r2SCAN gives Ru3Ag [P4/mmm] a lowest optical phonon at the zone centre (negative if imaginary) of 106.6 cm⁻¹. In the lab, CaC2 (P-1) at ambient pressure shows a volume of 16.32 Å³/atom (diffraction). PBE gives calcium carbide [I4/mmm] (at 5 gigapascals) a volume of 14.9 Å³/atom. PBEsol gives ordered K2Se0.25S0.75 [Pm-3m] a formation energy of -1.08 eV/atom. SCAN gives CaAu5 [F-43m] (remark: doubtful: it includes the strain energy of another functional's geometry) a formation energy of -0.50 eV/atom. PET-OMAD-S (machine-learned potential) gives SnCdSe2 [R-3m] (remark: without LO-TO splitting) a highest zone-center phonon of 148 cm-1. PBE gives InAuPdCu [P3m1] a density of states within about 0.2 eV of the Fermi level of 0.335 states/eV per atom and a mean Fermi velocity of 8.036 10⁵ m/s. In experiments on GaSb (zinc blende, F-43m) at ambient pressure, the highest zone-centre phonon is 225.6 cm⁻¹ (Raman scattering). PET-OMAD-S (machine-learned potential) predicts that zinc-blende GaSb [F-43m] (at 1 GPa) (remark: without LO-TO splitting) has a highest zone-center phonon of 220 cm-1. r2SCAN predicts that fcc Ca [Fm-3m] (-1.5% biaxial strain in the (001) plane) (remark: doubtful) has an electron-phonon coupling constant λ of 0.127. HSE06 predicts that ordered Sc0.5In0.5N [P4/mmm] ((001) plane strained biaxially by -1%) has a theoretical band gap of 1.77 eV. PET-OMAD-S (machine-learned potential) predicts that vanadium arsenide [P63/mmc] (remark: without LO-TO splitting) has a highest zone-center phonon of 319 cm-1. In experiments on Pt (Fm-3m) at ambient pressure, the plasma energy is 5.15 eV (Drude fit by eye to infrared optical constants). WC predicts that fcc platinum (at 20 gigapascals) has a density of states within about 0.2 eV of the Fermi level of 1.643 states/eV per atom, a mean Fermi velocity of 4.664 10⁵ m/s, a Drude plasma energy (mean over directions) of 9.368 eV and a resistivity times mean free path, ρλ (mean over directions) of 3.319 10⁻¹⁶ Ω m². rVV10 predicts that RuVN2 [P-6m2] has a density of states within about 0.2 eV of the Fermi level of 0.802 states/eV per atom and a mean Fermi velocity of 3.034 10⁵ m/s. r2SCAN predicts that Nb3MoN4 [P-6m2] has a volume of 10.5 Å³/atom. LDA gives CdZnS2 [P3m1] a formation energy of -0.77 eV/atom. Experiment gives C (diamond, Fd-3m) at ambient pressure a smallest direct gap of 7.4 eV (single crystal, 300 K, type IIa, optical). WC predicts that cubic diamond (carbon) (at 4 gigapascals) has a theoretical smallest direct gap of 5.665 eV. In experiments on InTe (I4/mcm), the formation enthalpy is -17.2 kcal/mol (298 K). AM05 gives NaCl-type indium monotelluride a formation energy of -0.31 eV/atom. As measured, unstrained SrO (Fm-3m) has a volume of 17.01 Å³/atom (diffraction). LDA gives rock-salt strontium oxide [Fm-3m] ((001) plane strained biaxially by +2.25%) a volume of 16.9 Å³/atom. GW (G0W0@PBE) gives perovskite potassium magnesium fluoride (at 6 gigapascals) a theoretical band gap of 12.02 eV. PBE0 predicts that In2AlAs3 [I-4m2] has a theoretical smallest direct gap of 1.712 eV. As measured, ZnTe (F-43m) has a Poisson's ratio of 0.3 (isotropic average of measured elastic constants), a longitudinal speed of sound of 3.8 km/s (298 K) and a Debye temperature of 223 K. PET-OMAD-S (machine-learned potential) gives ZnTe [F-43m] a Poisson's ratio (Hill average) of 0.294, a longitudinal speed of sound in a polycrystal of 3.749 km/s, a transverse speed of sound in a polycrystal of 2.025 km/s and an elastic Debye temperature of 221.5 K. PBEsol gives ZrMoSi2 [R-3m] (fixed ZrTaSi2 cell) a resistivity times mean free path, ρλ (mean over directions) of 16.08 10⁻¹⁶ Ω m², a resistivity times mean free path, ρλ (in the basal plane) of 12.54 10⁻¹⁶ Ω m², a resistivity times mean free path, ρλ (along c) of 36.96 10⁻¹⁶ Ω m², a Poisson's ratio (Hill average) of 0.348, a longitudinal speed of sound in a polycrystal of 5.654 km/s and a transverse speed of sound in a polycrystal of 2.732 km/s. PBEsol predicts that B2 W0.5Mo0.5 [Pm-3m] has a lattice constant a of 3.141 Å, a density of 14.99 g/cm³ and a mean distance to the nearest neighbour of 2.720 Å. GFN1-xTB (tight binding) predicts that wurtzite boron phosphide [P63mc] (at 4 gigapascals) has a hole mass (harmonic mean over directions) of 0.299 m_e. Experimentally, MgGeN2 (Pna21) has a band gap of 4.28 eV (film, optical transmittance). r2SCAN gives magnesium germanium nitride [R3m] (biaxially strained by +2.4% in the (0001) plane, cell otherwise fixed) a theoretical smallest direct gap of 0.285 eV. r2SCAN gives LaAl2Ga2 [P-3m1] a formation energy of -0.41 eV/atom. Experiment gives Cs2AgBiCl6 (double perovskite, Fm-3m) at ambient pressure a = 10.777 Å. PBEsol predicts that cubic cesium silver bismuth chloride (at 1 gigapascals) has a lattice constant a of 10.57 Å, a density of 4.478 g/cm³, a mean distance to the nearest neighbour of 2.839 Å, a shortest distance from Cs to its first shell of neighbours of 3.736 Å, a longest distance from Cs to its first shell of neighbours of 3.736 Å and a change in volume of -2.989 %. PBEsol predicts that CaZn2As2 [P-3m1] (at 4 gigapascals) has a lowest optical phonon at the zone centre (negative if imaginary) of 70.98 cm⁻¹, a mean lattice thermal conductivity at 300 K of 6.018 W/(m K), a lattice thermal conductivity across the c axis at 300 K of 7.138 W/(m K), a lattice thermal conductivity along the c axis at 300 K of 3.777 W/(m K) and a mean lattice thermal conductivity at 300 K with a single isotope of each element of 6.088 W/(m K). LDA predicts that Ti4V2CN [P-3m1] (on the lattice of Ti4Al2CN) has a density of states within about 0.2 eV of the Fermi level of 1.241 states/eV per atom. HSE06@PBE gives B2AlSb3 [I-4m2] a theoretical smallest direct gap of 0.890 eV. PBEsol gives tetragonal silicon disulfide [I-42d] a hole mass (harmonic mean over directions) of 1.029 m_e. In the lab, TiAl (γ, P4/mmm) at ambient pressure shows a Poisson's ratio of 0.238. PET-OMAD-S (machine-learned potential) predicts that γ-titanium aluminide (at 6 gigapascals) has an elastic constant C44 of 127.3 GPa, a Poisson's ratio (Hill average) of 0.272, a longitudinal speed of sound in a polycrystal of 7.317 km/s, a transverse speed of sound in a polycrystal of 4.092 km/s and an elastic Debye temperature of 549.9 K. When unstrained ZnO (P63mc) is measured, the volume is 11.80 Å³/atom (diffraction). WC gives wurtzite zinc oxide ((0001) plane strained biaxially by +0.8%) a volume of 12.0 Å³/atom.